Computed values

Crystal & Space group & Case & Functional & Average volume per atom [Å³/atom] & lab value \\
\hline
TiMo5 & P-1 & - & EAM (force field) & 15.9 & - \\
ordered Hf0.5Ti1.5N & Imma, #74 & - & DFT-HSE06 & 12.9 & - \\
LaGa3 & Pmmn, #59 & - & DFT-r2SCAN & 21.6 & - \\
LaPtI & P-3m1, #164 & - & r²SCAN+D3(BJ) & 32.4 & - \\
BaAuSn3 & I4mm & - & HISS & 28.2 & volume = 27.75 Å³/atom (293 K, diffraction) \\
InGaNSb & Pmn21, #31 & - & PET-OMat-S (machine-learned potential) & 21.9 & - \\
Ag3As11 & Cm, #8 & +2% equibiaxial strain in (001) & DFT-PBEsol & 24.7 & - \\
ordered Cd0.5Zn0.5Se0.5Te0.5 & Pmm2, #25 & - & DFT-PBEsol & 27.9 & - \\
MgAgAs-type ErPdSb & - & - & DFT-r2SCAN & 23.3 & - \\
Zr2Se & P63/mmc, #194 & - & DFT-r2SCAN & 21.9 & Zr2Se (Pnnm): volume = 19.91 Å³/atom (diffraction) \\
ordered In0.6Al0.4As0.6Sb0.4 & R3m, #160 & +3% equibiaxial strain in (10-10) & DFT-HSE06 & 29.9 & - \\
CaCu & Pm-3m & - & BLYP & 23.3 & - \\
ordered Cd0.25Zn0.75O & Amm2, #38 & - & DFT-r2SCAN & 13.5 & - \\
SrScPd2Al & I-4m2, #119 & - & DFT-HSE06 & 21.9 & - \\
Te4Bi3AsSe2 & Cm, #8 & - & optPBE-vdW & 33.1 & - \\
Mo2Si & I4/mcm, #140 & - & r²SCAN-L & 14.5 & - \\